Simulation summary

Within r2SCAN meta-GGA, tetragonal CrPd14Cu (P4/mmm, No. 123) is found to have a volume magnetization μ0M of 0.042 T and a DOS spin polarization at EF of 42 %.
Within r2SCAN meta-GGA, tetragonal TiNiPdPt (I-4m2, No. 119) is found to have a volume magnetization μ0M of 0.045 T and a DOS spin polarization at EF of -37 %.
Within r2SCAN meta-GGA, hexagonal BaNi5 (P6/mmm, No. 191) is found to have a volume magnetization μ0M of 0.32 T and a DOS spin polarization at EF of -75 %.
tetragonal Mn2Ni9Ge (P4/mmm, No. 123) was studied in r2SCAN meta-GGA, where its volume magnetization μ0M equals 1.05 T and its DOS spin polarization at EF equals -28 %.
Within r2SCAN meta-GGA, triclinic Ni8Pd2Cu (P-1, No. 2) is found to have a volume magnetization μ0M of 0.60 T and a DOS spin polarization at EF of -73 %.
rhombohedral Ta4MoSe9S (R3m, No. 160) was studied in r2SCAN+rVV10, where its volume magnetization μ0M equals 0.10 T and its DOS spin polarization at EF equals -39 %.
Within r2SCAN+rVV10, C12H8CuN8NiO4 (C2/c) is found to have a volume magnetization μ0M of 0.084 T.
Within r2SCAN meta-GGA, cubic Hf3ZrN3 (I-43m, No. 217) is found to have a volume magnetization μ0M of 0.060 T and a DOS spin polarization at EF of 12 %.
rhombohedral CsCrF6 (R-3m, No. 166) was studied in r2SCAN+U, where its volume magnetization μ0M equals 0.083 T.
triclinic C18H10Ca2CuO14 (P-1, No. 2) was studied in r2SCAN+rVV10, where its volume magnetization μ0M equals 0.026 T.
trigonal CaMn(PO4)2 (P-3, No. 147) was studied in r2SCAN+U, where its volume magnetization μ0M equals 0.26 T.
CsCaUBr6 (P-31c) was studied in r2SCAN+U, where its volume magnetization μ0M equals 0.088 T.
Within r2SCAN meta-GGA, hexagonal GdRh3B2 (P6/mmm, No. 191) is found to have a volume magnetization μ0M of 1.08 T and a DOS spin polarization at EF of -8 %. In experiments on it, the saturation moment per atom is 1.283 μB.
Within r2SCAN meta-GGA, rhombohedral ThPuO4 (R-3m, No. 166) is found to have a volume magnetization μ0M of 0.56 T.
Within r2SCAN meta-GGA, hexagonal Hf3Zr3MnTe2 (P-62m, No. 189) is found to have a volume magnetization μ0M of 0.13 T and a DOS spin polarization at EF of 4 %.
Within r2SCAN meta-GGA, cubic Zr3Ti3N (Fd-3m, No. 227) is found to have a volume magnetization μ0M of 0.27 T and a DOS spin polarization at EF of 3 %.
Within r2SCAN meta-GGA, monoclinic La8Ru2C (C2/m, No. 12) is found to have a volume magnetization μ0M of 0.009 T and a DOS spin polarization at EF of -22 %.
Within r2SCAN meta-GGA, cubic La3Ir3O11 (Pn-3, No. 201) is found to have a volume magnetization μ0M of 0.028 T and a DOS spin polarization at EF of 41 %.
Within r2SCAN meta-GGA, cubic MgNbIrCu (F-43m, No. 216) is found to have a volume magnetization μ0M of 0.032 T and a DOS spin polarization at EF of 8 %.
Within r2SCAN+rVV10, rhombohedral Na4Ce3MnSe8 (R-3m, No. 166) is found to have a volume magnetization μ0M of 0.20 T and a DOS spin polarization at EF of 100 %.
rhombohedral Sc3VFe8 (R3m, No. 160) was studied in r2SCAN meta-GGA, where its volume magnetization μ0M equals 0.92 T and its DOS spin polarization at EF equals -39 %.
Within r2SCAN meta-GGA, Cr3Ir5 (Amm2) is found to have a volume magnetization μ0M of 0.12 T and a DOS spin polarization at EF of 2 %.
Within r2SCAN meta-GGA, hexagonal Ti2PtAuAl2 (P-6m2, No. 187) is found to have a volume magnetization μ0M of 0.21 T and a DOS spin polarization at EF of -1 %.
Within r2SCAN meta-GGA, tetragonal Ni9In2Ga (P4/mmm, No. 123) is found to have a volume magnetization μ0M of 0.22 T and a DOS spin polarization at EF of -64 %.